Computed values

## beta-tantalum in P4_2/mnm, #136, uniaxial [001] strain of -3%
PBEsol results
mean strain normal to the load axis: 1.077 %

## alumina in R3m, #160, uniaxial [0001] strain of +1.6%
HSE06@PBE results
calculated lowest direct band-gap energy E_dir: 5.706 eV
observed: unstrained Al2O3 (sapphire, R-3c): band gap = 9.0 eV (300 K)

## MoRe6Co in P-6m2, #187, (11-20)-plane biaxial strain: +1%
PBEsol results
ε_⊥ (normal to the (11-20) plane): -0.843 %

## B2 NbRu
PBE results
remark: doubtful: the cell is unstable against strain in DFT
elastic constant C11: 138.9 GPa
elastic constant C12: 286.0 GPa
elastic constant C44: 72.06 GPa

## CdZn2Te3 in C222_1, #20
r2SCAN results
lattice parameter a: 6.280 Å
b: 18.72 Å
cell length c: 6.254 Å
ρ_calc: 5.655 g cm⁻³
mean distance to the closest neighbouring atom: 2.681 Å
shortest Zn–neighbor distance in the first coordination shell: 2.648 Å

## InGa3P4 in Pm, #6
PBE results
hole conductivity effective mass (directional harmonic mean): 0.216 m_0

## HfTi4Se10 in P-3m1, #164, (0001)-plane biaxial strain: +2.4%
PBE+D3(BJ) results
calculated bandgap: 0.00 eV

## LiCuIn2Se4 in I-4, #82
PBE0+D4 results
calculated lowest direct band-gap energy E_dir: 2.014 eV
observed: LiCuIn2Se4 (alloy, I-42d): band gap = 1.5 eV